Computed values

| Crystal | Space group | Functional | Average volume per atom [Å³/atom] | measured |
|---|---|---|---|---|
| alpha-MoB2 | P6/mmm | r2SCAN | 9 | volume 8.36 Å³/atom (diffraction) |
| Ti3AuO | Pm-3m | r2SCAN | 14 | - |
| LiMg3 | Fm-3m | PBEsol | 21 | - |
| Y2PtC | P6_3/mmc | r2SCAN | 20 | - |